BiSbOS2 (P4/nmm, tetragonal), +3% isotropic strain within the (001) plane; SevenNet-l3i5+D3(BJ) (machine-learned potential); minimum optical phonon frequency ω_min at the Γ point (imaginary modes negative) -117.8 cm⁻¹
ordered PbSe0.8Te0.2 (R-3m, rhombohedral), 6 GPa; LDA; theoretical minimum direct band gap 0.180 eV
Ru3Ga (I4/mmm); MACE-MPA-0 (machine-learned potential); volume per atom 14 Å³ per atom
AlS (P63/mmc); HSE06+D3 (remark: without LO-TO splitting); maximum zone-center phonon frequency (no LO-TO splitting) 510 cm⁻¹
FeAsF6 (R-3, rhombohedral); G0W0+BSE (remark: not the ground state); binding energy Eb of the lowest-energy direct exciton 0.846 eV; E_opt (first bright exciton) 4.763 eV; real part of the complex refractive index at 589 nm with excitonic effects 1.756
MgZrIrAl (F-43m, cubic); HSE06; K0 155 GPa
SrCaRu2P2 (Imma); PBEsol; theoretical energy band gap 0.0 eV
Sn2Ge2Se3Te (Pm), +1.5% uniaxial strain along [010]; LDA; theoretical minimum direct band gap 0.548 eV
body-centered cubic Mo, -3% uniaxial deformation along [001]; LDA; N(E) within ~0.2 eV of EF 0.651 states/eV per atom; Fermi velocity averaged over the Fermi surface 7.840 10⁵ m/s; polarization-averaged intraband plasma energy 8.805 eV; in-plane Drude plasma frequency 8.746 eV; intraband plasma energy for polarisation parallel to the c axis 8.922 eV; direction-averaged resistivity scaling figure of merit (ρ0λ) 5.823 10⁻¹⁶ Ω m²; vs experimental value: Mo (Im-3m): product of resistivity and mean free path 6.2 10⁻¹⁶ Ω m² (film, 295 K, by Fuchs' model, Fuchs-Sondheimer fit of resistivity against thickness); unstrained Mo (Im-3m): plasma energy 5.78 eV (from infrared Drude fit, optical), plasma energy 7.46 eV (Drude fit by eye to infrared optical constants), plasma energy 7.2 eV (295 K, Drude fit)
VAu3 (P4/mmm, tetragonal); r2SCAN+rVV10 (remark: not the ground state; doubtful); N(E) within ~0.2 eV of EF 0.828 states/eV per atom; Fermi velocity averaged over the Fermi surface 4.075 10⁵ m/s
InSiTe3 (P-31m, trigonal), -2.4% uniaxial deformation along [1-100]; HSE06+D3; theoretical minimum direct band gap 1.259 eV; elastic strain energy 4.233 meV per atom; σ (uniaxial, tension positive) -1.853 GPa
Rh4Bi4Se3S (R3, rhombohedral); HSE06; theoretical minimum direct band gap 1.242 eV
Ta5Ru3 (P4/mmm, tetragonal); HSE06; theoretical energy band gap 0.0 eV
In2Ga5As7 (R3m, rhombohedral); r2SCAN; theoretical density 5.368 g cm⁻³; mean NN distance 2.482 Å; cell parameter a 4.095 Å; cell length c 70.47 Å; ⟨d⟩ from the As site to its 4 NNs 2.512 Å
In3AlNP3 (Cm, monoclinic); PET-OMat-S (machine-learned potential); minimum optical phonon frequency ω_min at the Γ point (imaginary modes negative) 53.65 cm⁻¹
TiTa7 (P4/mmm, tetragonal); r2SCAN; theoretical density 15.24 g cm⁻³; mean NN distance 2.853 Å; cell parameter a 4.672 Å; cell length c 6.564 Å; ⟨d⟩ from the Ta site to its 8 NNs 2.854 Å